In experiments on AlAs (zinc blende, F-43m), the highest zone-centre phonon is 363 cm⁻¹ (Raman). Within PBEsol, wurtzite AlAs (P63mc) (remark: without LO-TO splitting) is found to have a top zone-centre optical mode of 357 cm^-1.
Within MACE-MPA-0 (machine-learned potential), cubic ordered Si0.125Ge0.875 (P-43m) ((110)-plane biaxial strain: +2%, cell clamped out of plane) (remark: without LO-TO splitting) is found to have a top zone-centre optical mode of 321 cm^-1.
Within Stillinger-Weber (force field), trigonal ordered Cd0.5Zn0.5S (P3m1) ((11-20)-plane biaxial strain: -3%, cell clamped out of plane) is found to have a strain energy Es of 25.58 meV atom⁻¹ and a mean biaxial stress (tension positive) of -6.608 GPa.
Within PBE, tetragonal Al2GaAs3 (I-4m2) (biaxially strained by +1% in the (001) plane) (remark: doubtful) is found to have a total (electronic + ionic) dielectric constant of 13.4.
Within PBE, orthorhombic ordered Si0.5Sn0.5 (Pmma) is found to have a B0 of 53 GPa.
Within SevenNet-l3i5+D3(BJ) (machine-learned potential), monoclinic AlGa2LuO6 (Cm) (remark: doubtful: it relaxed to a cell whose proportions differ from the given one's by over 8%) is found to have an average volume per atom of 11.7 A^3/atom.
trigonal MoTaSeSTe2 (P3m1) was studied in rev-vdW-DF2, where its density of states N(E) averaged over approximately EF ± 0.2 eV equals 0.585 states/eV per atom.
trigonal Al6CoRu3 (P3m1) was studied in SevenNet-l3i5 (machine-learned potential), where its B0 equals 136 GPa.
Within PBE+D3(BJ), monoclinic ordered MoSe1.75S0.25 (Cm) (remark: doubtful) is found to have an effective mass of electrons of 0.54 m_0.
orthorhombic PbSnSi2O8 (Pmmm) was studied in LDA, where its average volume per atom equals 10.2 A^3/atom.
Within TASK, Sc3BiO6 (R3) is found to have a directional harmonic mean hole mass ⟨1/mh*⟩⁻¹ of 4.879 m_0.
trigonal ordered CuIn0.5Ga0.5O2 (P-3m1) (biaxially strained by +1.6% in the (10-10) plane) was studied in PBEsol, where its theoretical energy gap equals 0.18 eV.
Within PBE, trigonal Al3YN4 (P3m1) is found to have a ρ of 3.791 g cm⁻³, an avg. NN distance rNN of 1.940 angstrom, a cell length a of 3.272 angstrom, a length of lattice vector c of 10.67 angstrom and a ⟨dNN⟩ (Y site, 4-fold coordination) of 2.184 angstrom.
Within PBE, hexagonal HfSiC2 (P6_3mc) is found to have a theoretical lowest direct band-gap energy E_dir of 1.120 eV.
Within PET-OMAD-S (machine-learned potential), rhombohedral Zn3Ca2Si (R-3m) is found to have a B0 of 56 GPa.
orthorhombic Mo2Ti (Fmmm) (biaxially strained by +1.5% in the (010) plane) was studied in PBEsol, where its theoretical energy gap equals 0.00 eV.
Experiment gives WSi2 (I4/mmm) a volume of 13.48 Å³/atom (diffraction). cubic WSi2 (tungsten disilicide) (Fm-3m) was studied in MACE-MPA-0 (machine-learned potential), where its average volume per atom equals 16.3 A^3/atom.
orthorhombic Sn4CuAu3 (Pmma) (uniaxial strain ∥ [001]: +3%) was studied in PBEsol, where its theoretical energy gap equals 0.00 eV.
Within r2SCAN, a freestanding sheet of ordered InSe0.5S0.5 (under an in-plane biaxial strain of -1.2%) is found to have a strain energy Es of 2.604 meV atom⁻¹ and a mean in-plane 2D stress (positive = tensile) of -1.016 N/m.
antifluorite lithium selenide was studied in SevenNet-l3i5 (machine-learned potential) (remark: without LO-TO splitting), where its top zone-centre optical mode equals 336 cm^-1.
rhombohedral LaAlO3 (R-3c) (on the lattice of YAlO3) was studied in PBEsol, where its avg. NN distance rNN equals 1.977 angstrom and its ⟨dNN⟩ (La site, 3-fold coordination) equals 2.483 angstrom.
tetragonal InYN2 (P4/mmm) (uniaxial strain ∥ [110]: -2%) was studied in PBE (remark: doubtful), where its density of states N(E) averaged over approximately EF ± 0.2 eV equals 0.027 states/eV per atom.
Within r2SCAN, AlPb2NbO6 (Pmm2) is found to have a formation energy from the elements of -2.40 eV/atom.
trigonal Ni2OTe (P3m1) (constrained to the Mn2OTe lattice) was studied in PBE, where its avg. NN distance rNN equals 2.084 angstrom and its average distance from the Ni site to its first coordination shell equals 2.036 angstrom.